First-principles data

With DFT-HSE06, we obtain for a sheet of WMoO6 (remark: doubtful) a CBM depth below vacuum of 7.52 eV. With PBEsol+SOC, we obtain for MgFeCu2N (P4/mmm) a density of states within about 0.4 eV of the Fermi energy of 0.554 states/eV per atom, a largest local spin magnetic moment μ_spin of 1.715 Bohr magnetons and a maximum absolute local orbital moment of 0.071 Bohr magnetons. Calculations on C14H24Sn2 (C2/m) (on the lattice of C14H24Ge2) with rVV10 yield a directional harmonic mean hole mass ⟨1/mh*⟩⁻¹ of 2.233 m0. Experimentally, SnCo2Sc (Fm-3m) has a saturation moment per atom of 0.255 μB (at 4.2 or 5 K). With HSE12s, we obtain for SnCo₂Sc (Pm3̄m, #221) a magnetic moment of 0.60 μ_B/atom. Calculations on ordered GaTe₀.₆₂₅Se₀.₃₇₅ (Pm, #6) (ordered Pm structure with 19% unlike-atom pairs) with PET-OMat-S+D3(BJ) (machine-learned potential) yield an average volume per atom of 28.0 Å^3/atom. Calculations on Al₂MnTa (P4/mmm, #123) with PET-OMat-S (machine-learned potential) yield an E_form of -0.25 eV per atom. Calculations on Lu₂CN₂O₂ (P3̄m1, #164) with DFT-PBEsol (remark: without LO-TO splitting) yield a maximum zone-center phonon frequency (no LO-TO splitting) of 2140 1/cm. Experimentally, GaSe (P63/mmc) has a volume of 24.24 Å³/atom (diffraction). With DFT (LDA), we obtain for GaSe (F4̄3m, #216) an average volume per atom of 27.1 Å^3/atom.